- orthorhombic Au2Ba2Si in Cmcm: DFT-r2SCAN V/N 29.9 Å3/atom
- rhombohedral BiIPb2Te3 in R3m: r2SCAN+rVV10 V/N 36.6 Å3/atom
- orthorhombic BaHgTe2 in Pca2_1: r2SCAN+rVV10 V/N 37.5 Å3/atom
- monoclinic Ca15O32Rh in C2: DFT-r2SCAN V/N 12.4 Å3/atom
- tetragonal CCoNp in P4_2/mmc: DFT-r2SCAN V/N 15.7 Å3/atom
- Ca3VO4 in I4/mmm: r2SCAN+U V/N 12.8 Å3/atom
- monoclinic Be2F6Mg in C2/c: DFT-r2SCAN V/N 12.4 Å3/atom
- monoclinic Na3S4Sb in C2: DFT (LDA) V/N 24.0 Å3/atom [observed: Na3S4Sb (P-421c): volume = 23.39 Å³/atom (diffraction)]